Computed values

Sr2NH [R-3m]; r2SCANh (remark: without LO-TO splitting); highest optical phonon frequency at Γ 720 cm-1
Li7NbO6 [R3]; r2SCANh (remark: without LO-TO splitting); highest optical phonon frequency at Γ 752 cm-1
KTiTaO5 [Pnma]; r2SCANh (remark: without LO-TO splitting); highest optical phonon frequency at Γ 919 cm-1
ZrV2O6 [Cm]; r2SCAN+U (remark: without LO-TO splitting); highest optical phonon frequency at Γ 815 cm-1
Co2Ge3O8 [Pmn21]; r2SCAN meta-GGA (remark: without LO-TO splitting); highest optical phonon frequency at Γ 738 cm-1
Zn5TeSe4 [I-4m2]; r2SCANh (remark: without LO-TO splitting); highest optical phonon frequency at Γ 237 cm-1
Cs2P3 [Fmmm]; HSEsol (remark: without LO-TO splitting); highest optical phonon frequency at Γ 545 cm-1; vs lab value: highest zone-centre phonon = 507 cm⁻¹ (Raman and IR spectra)
Cd2Si2As3P [C2]; r2SCAN meta-GGA (remark: without LO-TO splitting); highest optical phonon frequency at Γ 452 cm-1